When In₂NbO₅ in Pbcn is calculated with DFT-r2SCAN, the crystallographic density D_x is 6.08 g/cm^3, the decomposition energy (negative if stable) is 56 meV per atom and the E_coh is 5.39 eV atom⁻¹.
We ran DFT-r2SCAN on GaSiO₂(BO₃) in P1 and found that its atomic volume is 10.6 A^3/atom.
We ran DFT-r2SCAN on CaAl₂P₂Te in R3m and found that its magnetization M is 0.00 μB per atom.
When CrZr₄O₈ in P2₁2₁2 is calculated with DFT-r2SCAN, the calculated E_g is 0.00 eV.
We ran DFT-r2SCAN on Zn₃InN₃ in P2 and found that its magnetization M is 0.00 μB per atom.
We ran r²SCAN+rVV10 on Ge₂SeS in P2₁/m and found that its crystallographic density D_x is 4.81 g/cm^3, its decomposition energy (negative if stable) is 44 meV per atom and its E_coh is 3.69 eV atom⁻¹.
When VMn₃C in Pm3̄m (double counting: fixed, bands: r2scan, kelvin: 600) is calculated with r²SCAN+DMFT at 600 K with a fixed double counting, the percentage of magnetic-ion-derived states at the poorer edge of the DMFT gap E_g, reported as 0 if E_g is zero or set by a wide band is 0.00 %.
When Sc₈Ni₅Ga₃ in Pm3̄m is calculated with DFT-PBEsol, the atomic volume is 16.4 A^3/atom.
We ran DFT-r2SCAN on Ba₂ZnSb₂(010) surface in Ibam and found that its specific surface energy is 0.32 J/m².
When CoAl₂Si₂ in C2/m is calculated with DFT-r2SCAN, the crystallographic density D_x is 4.03 g/cm^3, the decomposition energy (negative if stable) is 75 meV per atom, the E_coh is 4.46 eV atom⁻¹ and the density of states at the Fermi level is 0.26 per eV per atom.
We ran r²SCAN+rVV10 on Er₂TiS₅ in Pnma (remark: 4f moments left out) and found that its magnetization M is 0.00 μB per atom.
We ran DFT-r2SCAN on Cu₃Sn₂ in P6̄m2 and found that its atomic volume is 17.2 A^3/atom.
When AlTa₃N₆ in P2₁/c is calculated with DFT-r2SCAN, the calculated lowest direct bandgap is 2.14 eV.
When SrNbO₂ in I4/mmm is calculated with DFT-r2SCAN, the atomic volume is 15.2 A^3/atom.
When Sc₄C₃(100) surface in I4̄3d is calculated with DFT-r2SCAN, the WF is 2.52 eV.
We ran r²SCAN+rVV10 on Fr₂SrCdAt₆(101) surface in I4/m (remark: may be polar) and found that its specific surface energy is 0.39 J/m².
We ran DFT-r2SCAN on Mn₃PtAs₂ in I4̄2d and found that its atomic volume is 17.1 A^3/atom.
We ran r²SCAN+rVV10 on AlTiNS₂ in P6̄m2 and found that its formation energy from the elements is -1.24 eV atom⁻¹.
We ran DFT-r2SCAN on W7Ge3 in P4/mmm and found that its atomic volume is 15.5 A^3/atom.
When α-trititanium pentaoxide (double counting: following, bands: r2scan, kelvin: 600) is calculated with r²SCAN+DMFT at 600 K, paramagnetic, the PM-state E_gap (DMFT) is 0.0 eV, the largest dynamically screened local magnetic moment along a single axis in the paramagnetic phase (DMFT) is 0.82 μB and the maximum root-mean-square z component of the instantaneous local moment in DMFT is 1.39 μB. When Ti3O5 (C2/m) is measured, the band gap is 0.14 eV.
When CoPd5Pb2Bi2Se4 in P1 (double counting: fixed, bands: pbesol, kelvin: 600) is calculated with PBEsol+DMFT at 600 K with a fixed double counting, paramagnetic, the PM-state E_gap (DMFT) is 0.0 eV, the DMFT quasiparticle mass enhancement m*/m_b is 1.64, the Sommerfeld coefficient γ per formula unit from DMFT is 21.6 mJ/(mol K²), the largest dynamically screened local magnetic moment along a single axis in the paramagnetic phase (DMFT) is 0.80 μB and the maximum root-mean-square z component of the instantaneous local moment in DMFT is 1.54 μB.
When CaMgCoSnS₄ in P2₁/m is calculated with DFT-r2SCAN, the formation energy from the elements is -1.19 eV atom⁻¹.
When NiMnS₂ in P6₃mc is calculated with r²SCAN+rVV10, the magnetization M is 0.75 μB per atom.
When aluminium orthophosphate in Imma is calculated with DFT-r2SCAN, the crystallographic density D_x is 3.75 g/cm^3, the decomposition energy (negative if stable) is 225 meV per atom and the E_coh is 5.69 eV atom⁻¹. In the lab, AlPO4 (berlinite, P3121) shows a density of 2.56 g/cm³.